First-principles data

Q: What does DFT-HSE06 give for tetragonal Al2SbBi (space group I-42d)?
A: The theoretical VBM–CBM gap is 1.18 eV.

Q: What does DFT-PBEsol give for TiNb2N (space group P4/nmm) (on the lattice of HfNb2N)?
A: The mean density of states in a window of roughly ±0.2 eV centred on EF is 0.728 states/eV per atom.

Q: What does DFT-HSE06 give for tetragonal AgLi2PS4 (space group I-42m) (shear strain of +2.25% between the [100] and [001] directions)?
A: The average distance from each atom to its closest neighbor is 2.208 Å, the shortest Ag–X distance (X in the first shell) is 2.611 Å and the distance from silver to the furthest atom in its first coordination sphere is 2.620 Å.

Task: estimate the PET-OMAD-S (machine-learned potential) result for hexagonal IrGa (space group P63/mmc).
Answer: formation energy -0.15 eV per atom
When IrGa (Pm-3m) is measured, the formation enthalpy is -86.6 kJ/mol (298 K, direct synthesis calorimetry).

Q: What does GLLB-SC give for orthorhombic ZnAlNO (space group Pmc21)?
A: The theoretical direct band gap is 3.993 eV.

Task: estimate the DD-RSH-CAM result for tetragonal gallium(III) selenide (space group I41md) ((001) in-plane biaxial strain of +2.4%, no out-of-plane cell relaxation).
Answer: theoretical direct band gap 3.237 eV
In experiments on unstrained Ga2Se3 (α, sphalerite, F-43m), the smallest direct gap is 2.1 eV.

Q: What does DFT-HSE06 give for CsSbCl6 (space group R-3)?
A: The theoretical direct band gap is 3.471 eV.

Q: What does optB88-vdW give for tetragonal PtRuCuAl (space group P42/mmc)?
A: The cell volume per atom is 13.6 A^3/atom.

Q: What does PET-MAD-S 1.6 (machine-learned potential) give for orthorhombic MgCd3Se2Te2 (space group Amm2)?
A: The lowest optical-branch frequency at the BZ center (negative for an imaginary mode) is 30.66 cm⁻¹, the isotropic average of the lattice thermal conductivity tensor at 300 K is 4.092 W/mK and the orientation-averaged phonon thermal conductivity at 300 K for isotopically pure material is 4.171 W/mK.

Task: estimate the HISS result for trigonal CdIr2Sn2 (space group P-3m1).
Answer: cell volume per atom 19.0 A^3/atom

Q: What does DFT-HSE06 give for Pd3CuAg2 (space group P-3m1)?
A: The formation energy is -0.10 eV per atom.

Q: What does DFT-PBEsol give for PdPtSe2 (space group Pmmm) (remark: without LO-TO splitting)?
A: The maximum zone-center phonon frequency (no LO-TO splitting) is 279 cm⁻¹.